DFT results

- NiCuAl2 (R3m), on the lattice of AgCuAl2: PBEsol density of states within about 0.2 eV of the Fermi level 0.527 states/eV per atom
- CaCuO2 (P4/mmm): r2SCAN density of states within about 0.2 eV of the Fermi level 0.171 states/eV per atom, mean Fermi velocity 6.844 10⁵ m/s, Drude plasma energy (mean over directions) 4.356 eV, Drude plasma energy (in the basal plane) 5.319 eV, Drude plasma energy (along c) 0.581 eV, resistivity times mean free path, ρλ (mean over directions) 18.50 10⁻¹⁶ Ω m²
- B2 ScCu: r2SCAN density of states within about 0.2 eV of the Fermi level 0.630 states/eV per atom, Drude plasma energy (mean over directions) 5.534 eV, resistivity times mean free path, ρλ (mean over directions) 9.401 10⁻¹⁶ Ω m²
- CaCu5-type LaCu5 (P6/mmm): PBEsol density of states within about 0.2 eV of the Fermi level 0.661 states/eV per atom, Drude plasma energy (mean over directions) 4.939 eV, Drude plasma energy (in the basal plane) 3.988 eV, Drude plasma energy (along c) 6.432 eV, resistivity times mean free path, ρλ (mean over directions) 10.53 10⁻¹⁶ Ω m², resistivity times mean free path, ρλ (in the basal plane) 14.47 10⁻¹⁶ Ω m²
- trigonal PtAg2 (P-3m1): PBEsol density of states within about 0.2 eV of the Fermi level 0.348 states/eV per atom, mean Fermi velocity 9.026 10⁵ m/s, Drude plasma energy (mean over directions) 7.032 eV, Drude plasma energy (in the basal plane) 7.532 eV, Drude plasma energy (along c) 5.904 eV, resistivity times mean free path, ρλ (mean over directions) 9.375 10⁻¹⁶ Ω m²
- tetragonal CuIr (P4/mmm): vdW-DF-cx density of states within about 0.2 eV of the Fermi level 1.531 states/eV per atom, Drude plasma energy (mean over directions) 7.516 eV, Drude plasma energy (in the basal plane) 8.117 eV, Drude plasma energy (along c) 6.139 eV, resistivity times mean free path, ρλ (mean over directions) 4.395 10⁻¹⁶ Ω m², resistivity times mean free path, ρλ (in the basal plane) 4.010 10⁻¹⁶ Ω m²
- Heusler ScAu2In: LDA density of states within about 0.2 eV of the Fermi level 0.432 states/eV per atom, mean Fermi velocity 7.312 10⁵ m/s
- cubic ZrN, [110]–[001] shear strain: +2.25%: r2SCAN density of states within about 0.2 eV of the Fermi level 0.324 states/eV per atom, mean Fermi velocity 10.28 10⁵ m/s, Drude plasma energy (mean over directions) 8.827 eV, resistivity times mean free path, ρλ (mean over directions) 6.780 10⁻¹⁶ Ω m², energy relative to the unstrained cell 2.614 meV/atom, shear stress 2.984 GPa [measured: ZrN (Fm-3m): plasma energy = 8.08 eV (film, Drude-Lorentz fit to a published dielectric function)]
- RuAl (P4/mmm), on the lattice of RuIr: PBE density of states within about 0.2 eV of the Fermi level 1.170 states/eV per atom, Drude plasma energy (mean over directions) 7.419 eV, Drude plasma energy (in the basal plane) 7.644 eV, Drude plasma energy (along c) 6.948 eV, resistivity times mean free path, ρλ (mean over directions) 4.994 10⁻¹⁶ Ω m², resistivity times mean free path, ρλ (in the basal plane) 4.652 10⁻¹⁶ Ω m²
- rhombohedral TaSiC2 (R3m): optB88-vdW density of states within about 0.2 eV of the Fermi level 0.389 states/eV per atom, mean Fermi velocity 3.690 10⁵ m/s
- orthorhombic TaMo2 (Fmmm): LDA density of states within about 0.2 eV of the Fermi level 0.494 states/eV per atom, mean Fermi velocity 8.130 10⁵ m/s
- fluorite-type AuGa2: WC density of states within about 0.2 eV of the Fermi level 0.309 states/eV per atom, mean Fermi velocity 11.18 10⁵ m/s
- rhombohedral TiNbCN (R3m): LDA density of states within about 0.2 eV of the Fermi level 0.334 states/eV per atom, mean Fermi velocity 6.509 10⁵ m/s
- rock-salt LaS (Fm-3m): PBE density of states within about 0.2 eV of the Fermi level 0.578 states/eV per atom, mean Fermi velocity 6.905 10⁵ m/s